First-principles data

O4TaY in I-4m2 by SCAN => volume 14.6 Å³/atom; vs expt.: O4TaY (P2/c): volume = 12.25 Å³/atom (diffraction)
AuInSn in P2/m by PET-MAD-S 1.6 (machine-learned potential) => formation energy -0.04 eV/atom
AlBP2 in P-4m2, at 8 GPa by TASK => calculated smallest direct gap 1.192 eV
SSb2SeTe in P21/m by rVV10 => shear modulus (Hill average) 14.66 GPa, Young's modulus (Hill average) 37.50 GPa, Poisson's ratio (Hill average) 0.279
Hf5In in P-62m by DFT-HSE06 => density of states within about 0.2 eV of the Fermi level 0.518 states/eV per atom
Be3Se5Zn2 in R3m, on the lattice of Be3Zn2S5 by DFT-HSE06 => calculated band gap 2.50 eV
PtNiGe2Si2 in R-3m by DFT (LDA) => density of states within about 0.2 eV of the Fermi level 0.339 states/eV per atom
AsCd3ClI2 in Pm by DFT-r2SCAN => mean electron effective mass 0.18 m_e
CdHgSTe in Pmm2, +1.6% biaxial strain in the (001) plane by PBEsol0 => calculated smallest direct gap 1.100 eV
Ba2SSeTe2 in P1, +2.4% biaxial strain in the (001) plane by DFT-r2SCAN => energy relative to the unstrained cell 5.584 meV/atom, mean in-plane stress, positive in tension 0.986 GPa
ScBN2 in R3m by LAK => calculated smallest direct gap 2.630 eV
AgTi5 in P-6m2 by r2SCAN+SOC => formation energy 0.05 eV/atom
GeS2Se2Si in P21 by BEEF-vdW => formation energy -0.46 eV/atom
Cr2Ti in Fd-3m, +1.5% biaxial strain in the (001) plane by OFR2 => density of states within about 0.2 eV of the Fermi level 0.534 states/eV per atom, energy relative to the unstrained cell 4.832 meV/atom, mean in-plane stress, positive in tension 4.064 GPa
Al2In2N7Sc3 in R-3m, +2% biaxial strain in the (0001) plane by DFT-HSE06 => volume 11.1 Å³/atom
AlCu in P42/mmc by optPBE-vdW => volume 13.9 Å³/atom; vs expt.: AlCu (C2/m): volume = 14.03 Å³/atom (diffraction)
K2NaBr3 in Immm by DFT-PBEsol => hole mass (harmonic mean over directions) 1.218 m_e, shear modulus (Hill average) 8.96 GPa, Young's modulus (Hill average) 22.82 GPa, highest zone-centre vibration of the computed cell 141.8 cm⁻¹, Poisson's ratio (Hill average) 0.274, longitudinal speed of sound in a polycrystal 3.127 km/s
HgMoO4 in C2/c by DFT-r2SCAN => lattice constant b 6.136 Å, lattice constant c 5.139 Å, density 7.241 g/cm³, mean distance to the nearest neighbour 1.845 Å, β of the conventional cell 111.6 °, shortest distance from Mo to its first shell of neighbours 1.721 Å; vs expt.: a = 11.282, b = 6.055, c = 5.154 Å (structure determination, on the paper's own axes)
Be5Se2Te3 in I-4m2, at 6 GPa by DFT-HSE06 => volume 18.6 Å³/atom
NbW3 in P4/mmm by DFT-r2SCAN => lowest optical phonon at the zone centre (negative if imaginary) 150.4 cm⁻¹
MgSn2 in R-3m by vdW-DF2 => formation energy -0.01 eV/atom
SSeTe4Zr3 in P3m1, -2% biaxial strain in the (0001) plane by EV93 => density of states within about 0.2 eV of the Fermi level 0.246 states/eV per atom
chalcopyrite MgP2Si by DFT-r2SCAN => volume 20.8 Å³/atom; vs expt.: volume = 20.65 Å³/atom (diffraction)
NbPt2 in Immm, +2% uniaxial strain along [010] by DFT-PBEsol => lowest optical phonon at the zone centre (negative if imaginary) 102.2 cm⁻¹